We ran HSE06 on Fe<sub>Ga</sub> in GaS (R-3m) (1/14 substitution) (remark: doubtful) and found that its theoretical maximum gap around the Fermi energy is 1.085 eV. Experimentally, GaS (3-layer polytype, R-3m) has a band gap of 2.55 eV (film, room-temperature photoluminescence).
We ran rev-vdW-DF2 on MoS<sub>3</sub>TeW (Pm) and found that its theoretical maximum gap around the Fermi energy is 0.547 eV and its theoretical energy separation between the highest filled and lowest empty states is 0.547 eV.
When Al<sub>2</sub>N<sub>6</sub>Sc<sub>3</sub>Y (C2/m) is calculated with optB86b-vdW, the theoretical maximum gap around the Fermi energy is 0.369 eV and the theoretical energy separation between the highest filled and lowest empty states is 0.369 eV.
When Cd<sub>Zn</sub> in LiNbO3-type O<sub>3</sub>SnZn (R3c) (1/8 substitution) is calculated with B3LYP, the theoretical maximum gap around the Fermi energy is 3.266 eV and the theoretical energy separation between the highest filled and lowest empty states is 3.266 eV. In the lab, undoped O3SnZn (R3c) shows a band gap of 3.4 eV.
We ran PBEsol on Al3B2As5 (Cm) and found that its theoretical maximum gap around the Fermi energy is 0.575 eV and its theoretical energy separation between the highest filled and lowest empty states is 0.575 eV.
We ran rMS-RPBEl on Sn<sub>Si</sub> in MgO<sub>3</sub>Si post-perovskite (1/12 substitution) and found that its theoretical maximum gap around the Fermi energy is 5.042 eV and its theoretical energy separation between the highest filled and lowest empty states is 5.042 eV. Measurements on undoped MgO3Si (enstatite, Pbca) find a band gap of 8.8 eV (300 K, normal-incidence specular reflectance).
We ran HSE06 on As substituting for S in SrLa2S2F4 (I4/mmm) (1 in 8) and found that its theoretical maximum gap around the Fermi energy is 1.123 eV, its theoretical energy separation between the highest filled and lowest empty states is 1.123 eV, its net μ<sub>spin</sub> per cell is 1 Bohr magnetons and its largest on-site spin moment is 0.593 Bohr magnetons.
We ran PBEsol on AlHRbSb (R3m) and found that its theoretical maximum gap around the Fermi energy is 1.785 eV and its theoretical energy separation between the highest filled and lowest empty states is 1.785 eV.
When Ba<sub>2</sub>FeLaO<sub>6</sub> (Fm-3m) is calculated with HSE06, the theoretical maximum gap around the Fermi energy is 1.985 eV, the theoretical energy separation between the highest filled and lowest empty states is 1.985 eV and the largest on-site spin moment is 2.915 Bohr magnetons.
We ran HSE06 on Cs6Na3Ir3O2Cl16 (P1) (middle pair) and found that its theoretical maximum gap around the Fermi energy is 2.096 eV, its theoretical energy separation between the highest filled and lowest empty states is 2.096 eV, its net μ<sub>spin</sub> per cell is 2 Bohr magnetons, its largest on-site spin moment is 0.545 Bohr magnetons and its pair interaction energy (negative = attractive) is -0.019 eV.
We ran HSE06 on AsIn<sub>6</sub>P<sub>5</sub> (P-4m2) and found that its theoretical maximum gap around the Fermi energy is 1.176 eV and its theoretical energy separation between the highest filled and lowest empty states is 1.176 eV.
We ran HSE06+D3(BJ) on Zn substituting for Hg in CdHg2S3 (C2) (1 in 8) and found that its theoretical maximum gap around the Fermi energy is 2.114 eV and its theoretical energy separation between the highest filled and lowest empty states is 2.114 eV.
We ran LDA on Al<sub>Si</sub> (site 2 of 3) in GeSi<sub>7</sub> (I-42m) (1/28 substitution) and found that its theoretical maximum gap around the Fermi energy is 0.322 eV and its theoretical energy separation between the highest filled and lowest empty states is 0.000 eV.
When a neutral Ga interstitial in In2Ga2AlN5 (Cm) (30-atom cell) is calculated with PBEsol, the theoretical maximum gap around the Fermi energy is 0.561 eV and the theoretical energy separation between the highest filled and lowest empty states is 0.000 eV.
When AsGa<sub>2</sub>In<sub>2</sub>P<sub>3</sub> (P1) is calculated with HSE06, the theoretical maximum gap around the Fermi energy is 1.246 eV and the theoretical energy separation between the highest filled and lowest empty states is 1.246 eV.
When P<sub>S</sub> (site 2 of 3) in LaS<sub>2</sub> (Pnma) (1/32 substitution) is calculated with r2SCAN (remark: doubtful: the moment doesn't fit the electron count, so bands are partly filled on this k-mesh), the theoretical maximum gap around the Fermi energy is 0.608 eV and the theoretical energy separation between the highest filled and lowest empty states is 0.000 eV.